Calculated properties

c-BN; HSE06; volume 5.8 Å³/atom; vs expt.: volume = 5.91 Å³/atom (diffraction)
CeB₄ [P4/mbm]; BEEF-vdW; spin moment of Ce 0.38 μB
Na2CdSnS4 [C2]; HSE06+D3; calculated band gap 3.08 eV
CdEuGeSe₄ [Ama2]; PBE0 (remark: in its own antiferromagnetic order); net magnetic moment 0.00 μB/atom
VNaSi₂O₆ pyroxene; r2SCAN; lattice constant a 9.657 Å; lattice constant b 8.700 Å; lattice constant c 5.293 Å; cell angle β 106.61 degrees; vs expt.: a = 9.634, b = 8.741, c = 5.296 Å (on the paper's own axes)
TiCu₃LiS₄ [P4̄3m]; vdW-DF3-opt2; formation energy -0.89 eV/atom
NiCO3 [R-3c]; rev-vdW-DF2; spin moment of Ni 1.53 μB; vs expt.: ordered moment = 1.9 μB (for Ni, at 4.5 K, by neutron diffraction, on a powder)
chalcopyrite GaCuTe₂; r2SCAN; formation energy -0.34 eV/atom; vs expt.: formation enthalpy = -168.2 kJ/mol
CdI2-type HfTe₂; LDA; lattice constant a 3.836 Å; lattice constant c 6.510 Å; vs expt.: a = 3.951, c = 6.659 Å (CdI2 type)
Nb₂CAs MAX phase; PBEsol, at 300 K with vibrations, on the crystal relaxed again in that; volume 14.1 Å³/atom
K2Hg3Sn2S8 [Aea2]; HSE06+D3; formation energy -0.65 eV/atom
ferruccite (NaBF₄); PET-OMATPES (a learned potential that was trained on r2SCAN), at its own relaxed structure and not DFT's; volume 11.3 Å³/atom; vs expt.: volume = 12.11 Å³/atom (diffraction)
AlB2-type MnB₂ [P6/mmm]; HSEsol (remark: in its own antiferromagnetic order); net magnetic moment 0.00 μB/atom; vs expt.: saturation moment per atom = 0.0833 μB (AlB2 type, bulk magnetic measurements)
In₂BP₃O₁₂ [P6₃/m]; r2SCAN0; calculated band gap 7.45 eV
GaSb; PET-MAD, Reuss's bound at 300 K, on a structure that the potential relaxed and DFT didn't; bulk modulus 47 GPa; vs expt.: bulk modulus = 56.3 GPa (zincblende)
Bi₂Ba₃TeO₉ [P3̄c1]; LDA; lattice constant a 6.138 Å; lattice constant c 14.494 Å; vs expt.: a = 6.183, c = 14.864 Å (diffraction)